HfMoSi (P-62m), (10-10) surface, 12.1 Å film
functional: r²SCAN
surface energy σ: 2.5 J/m2

orthorhombic Nb-Mo-Ru compound Nb3MoRu (Cmcm, orthorhombic), (110) facet, t_film = 8.7 Å
functional: vdW-DF-cx
remark: doubtful: it includes the strain energy of another functional's geometry
surface energy σ: 3.2 J/m2

monoclinic La-Y-Ni-Zn compound LaY2Ni4Zn2 (C2/m, monoclinic), titanium atom occupying an yttrium lattice site, sublattice concentration 1/8
functional: r²SCAN+SOC
remark: doubtful: it includes the strain energy of another functional's geometry
ΔE_sub: 0.9 eV

La2IrAg (R-3m), (11-20) surface, 12.6 Å film
functional: GGA-PBEsol
surface energy σ: 1.0 J/m2

orthorhombic strontium magnesium gold germanide (Sr2MgAu4Ge3) (C222, orthorhombic), gallium atom occupying a germanium lattice site (4-fold site), sublattice concentration 1/9
functional: HSE
remark: doubtful: it includes the strain energy of another functional's geometry
ΔE_sub: -0.2 eV

TaVGe (Pnma), (010) surface, 5.1 Å film
functional: PBEsol+DMFT
largest local d moment surviving at long times in the paramagnet: 1.555 μ_B
max. d-shell μ_inst: 2.452 μ_B
quasiparticle mass enhancement 1/Z: 1.982

cerium sulfide (Ce2S3), (001)-cut slab, ≈8 Å thick, S → Te substitution at the outermost S sites
functional: GGA-PBEsol
nearest-neighbor distance averaged over all atoms: 2.819 Å
thickness excluding van der Waals radii: 7.783 Å
minimum distance d_min from a substitution site to any atom in the rest of the slab: 3.063 Å

hexagonal Ta-Ir-Co compound TaIrCo (P63/mmc, hexagonal)
functional: HSE
remark: doubtful: it includes the strain energy of another functional's geometry
heat of formation: -0.4 eV per atom

B2 VRu, tungsten atom occupying a vanadium lattice site, sublattice concentration 1/16
functional: r²SCAN
lattice parameter along the a axis: 2.996 Å
average distance from the dopant site to its 8 nearest neighbors: 2.730 Å
volumetric strain based on volume per atom: 1.018 %

orthorhombic tantalum gallium carbide (Ta3GaC) (Cmcm, orthorhombic), hafnium atom occupying a tantalum lattice site (15-fold site), sublattice concentration 1/18
functional: r²SCAN+SOC
remark: doubtful: it includes the strain energy of another functional's geometry
ΔE_sub: -0.3 eV

trigonal lanthanum lutetium oxide (LaLuO3) (P3m1, trigonal), (11-20) facet, t_film = 3.7 Å
functional: HSE06@PBE
calculated direct band gap: 4.576 eV
experimental value: LaLuO3 (Pnma): optical gap = 5.6 eV (at an unstated temperature, on a single crystal)

AgLaO2 (R-3m)
functional: r²SCAN
Voigt–Reuss–Hill shear modulus: 23.17 GPa
aggregate Young's modulus Y (VRH): 64.49 GPa
elastic stiffness coefficient c11: 150.7 GPa
elastic stiffness coefficient c12: 63.76 GPa
elastic stiffness coefficient c13: 69.74 GPa
elastic stiffness coefficient c33: 191.5 GPa

rhombohedral Sc2SiTe (R-3m, rhombohedral), (10-10) facet, t_film = 4.5 Å
functional: GGA-PBEsol
density of states within about 0.2 eV of the Fermi energy: 0.858 states/eV per atom

monoclinic tin telluride (Sn5Te6) (C2/m, monoclinic), indium atom occupying a tin lattice site (site 1 of 3), sublattice concentration 1/15
functional: rVV10
lattice parameter along the a axis: 7.688 Å
length of lattice vector b: 4.445 Å
lattice constant c: 21.87 Å
average distance from the dopant site to its 6 nearest neighbors: 3.103 Å
volumetric strain based on volume per atom: -0.092 %

rhombohedral lithium barium magnesium silicide (Li2BaMg2Si2) (R-3m, rhombohedral), gold atom occupying a lithium lattice site, sublattice concentration 1/14
functional: r²SCAN
lattice parameter along the a axis: 4.558 Å
lattice constant c: 26.21 Å
average distance from the dopant site to its 6 nearest neighbors: 2.721 Å
volumetric strain based on volume per atom: -0.344 %

tetragonal strontium palladium tin antimonide (Sr2Pd4SnSb3) (P-4m2, tetragonal), neutral vacancy on the palladium sublattice (site 1 of 3), 30-atom cell, chemical potentials of the pure elements
functional: r²SCAN
E_form: 1.1 eV